Task: estimate the r2SCAN result for tetragonal Ba2Ag4InPb3 [P-4m2].
Answer: formation energy -0.34 eV per atom

Task: estimate the rVV10 result for triclinic ordered Pb2CdO2Br0.5Cl1.5 [P1] (biaxially strained by -0.75% in the (010) plane).
Answer: hole mass (harmonic mean over directions) 1.197 m_e, energy relative to the unstrained cell 0.690 meV/atom and mean in-plane stress, positive in tension -0.640 GPa

Q: What does LDA give for monoclinic AuPF6 [C2/c]?
A: The electron effective mass is 0.86 electron masses.

Q: What does PBEsol give for brannerite-type ZnV2O6 [C2/m] (-3% biaxial strain in the (010) plane)?
A: The volume is 10.4 Å³ per atom.
Experimentally, unstrained ZnV2O6 (C2) has a volume of 11.07 Å³/atom (diffraction).

Q: What does PBEsol give for monoclinic Zr7PtSi8 [Cm]?
A: The formation energy is -0.86 eV per atom.

Q: What does vdW-DF-cx give for ilmenite NiTiO3 [R-3] (remark: doubtful: it includes the strain energy of another functional's geometry)?
A: The formation energy is -2.28 eV per atom.
As measured, it has a formation enthalpy of -1202 kJ/mol (298 K, Kubaschewski's thermochemical tables).

Q: What does PBEsol give for hexagonal Cr4AuGeC2 [P-6m2]?
A: The lattice constant a is 2.877 Å, the lattice constant c is 12.43 Å, the density is 9.345 g/cm³ and the mean distance to the nearest neighbour is 2.124 Å.

Task: estimate the r2SCAN result for hexagonal Ba4Ir2AuZn [P-6m2].
Answer: volume 38.1 Å³ per atom

Q: What does r2SCAN give for tetragonal Ti4FeCo3 [P4/mmm] (remark: doubtful)?
A: The volume is 13.3 Å³ per atom.

Task: estimate the HSE06 result for Pb2HgS2Br2 [C2/m].
Answer: calculated smallest direct gap 3.022 eV

Q: What does HSE06 give for BaNa4Y4 [I4/mmm]?
A: The volume is 36.8 Å³ per atom.

Q: What does HISS give for orthorhombic NbV3Mo2Si2 [Pmm2]?
A: The density of states within about 0.2 eV of the Fermi level is 0.293 states/eV per atom.

Task: estimate the HSE06+D3(BJ) result for trigonal TiPt2S5Se [P3m1] (ε_biax = +2% in the (0001) plane, all other strains zero).
Answer: calculated smallest direct gap 0.983 eV

Task: estimate the HSE06 result for MoN [P63/mmc] (+3% shear strain between [0001] and [11-20]).
Answer: calculated band gap 0.00 eV
Experiment gives unstrained MoN (P63mc) a band gap of 0 eV (a metal, no gap).

Task: estimate the PBEsol result for monoclinic Pd6Pt [C2/m] (in the Rh6Pt lattice).
Answer: elastic Debye temperature 322.9 K

Task: estimate the HSE06 result for triclinic C10H8Br2F2N2Pd [P-1] (P = 0.5 GPa).
Answer: calculated band gap 3.49 eV

Q: What does HSE06+D3 give for rhombohedral SiCl3 [R-3] (P = 0.5 GPa)?
A: The volume is 29.1 Å³ per atom.

Task: estimate the r2SCAN result for orthorhombic WAlO4 [Pmmm].
Answer: volume 10.2 Å³ per atom
Measurements on WAlO4 (C2/m) find a volume of 9.78 Å³/atom (diffraction).

Q: What does LDA give for C13H6F4O4Se [P212121]?
A: The volume is 9.6 Å³ per atom.

Task: estimate the SCAN result for tetragonal strontium aluminum tantalate [P4/mmm] (P4/mmm (form 2) before relaxation).
Answer: calculated smallest direct gap 2.142 eV

Task: estimate the SCAN+rVV10 result for tetragonal FePt4AgGa2 [P4/mmm] (remark: not the ground state).
Answer: calculated band gap 0.00 eV

Q: What does optB88-vdW give for MgCd2Te3 [C2]?
A: The electron effective mass is 0.08 electron masses.

Task: estimate the TM result for triclinic Sr2LaRuO6 [P-1].
Answer: largest spin moment on one atom 2.018 μB and median energy of the optical transitions 5.985 eV

Task: estimate the r2SCAN result for monoclinic La4Zn4Mg3In [Pm].
Answer: density 5.507 g/cm³, mean distance to the nearest neighbour 2.867 Å, lattice constant a 7.881 Å, lattice constant b 4.742 Å, lattice constant c 8.134 Å and β of the conventional cell 94.66 °

Task: estimate the PBEsol result for orthorhombic NdNi4Cu [Cmmm].
Answer: lattice constant a 4.836 Å, lattice constant b 8.467 Å, lattice constant c 3.951 Å, density 9.086 g/cm³, mean distance to the nearest neighbour 2.467 Å and shortest distance from Nd to its first shell of neighbours 2.755 Å

Q: What does HSE06 give for BaSrMnZn2As2O2 [I4mm] (-0.5% biaxial strain in the (001) plane)?
A: The calculated band gap is 0.00 eV.

Q: What does PBEsol give for B-type yttria (P = 10 GPa)?
A: The volume is 12.7 Å³ per atom.
Measurements on Y2O3 (Ia-3) at ambient pressure find a volume of 14.87 Å³/atom (diffraction).

Task: estimate the LDA result for tetragonal Al3PAs2 [I-4m2] (remark: doubtful).
Answer: electron effective mass 0.34 electron masses

Task: estimate the PBEsol result for CaIn2I4 [C2/m] (remark: doubtful).
Answer: hole mass (harmonic mean over directions) 1.598 m_e

Q: What does HSE06 give for orthorhombic PbPtO3 [Cmcm]?
A: The calculated band gap is 1.42 eV.

Task: estimate the r2SCAN result for cubic IrCo [Pm-3m] (in the IrAl lattice).
Answer: density of states within about 0.2 eV of the Fermi level 0.616 states/eV per atom, mean Fermi velocity 5.613 10⁵ m/s, spin polarisation near the Fermi level -62.23 %, shear modulus (Hill average) 93.15 GPa, Young's modulus (Hill average) 246.4 GPa and elastic constant C11 286.4 GPa

Q: What does PBEsol give for tetragonal TaMo8 [I4/mmm] (biaxially strained by +1.5% in the (100) plane)?
A: The density of states within about 0.2 eV of the Fermi level is 0.569 states/eV per atom, the energy relative to the unstrained cell is 10.65 meV/atom and the mean in-plane stress, positive in tension is 7.438 GPa.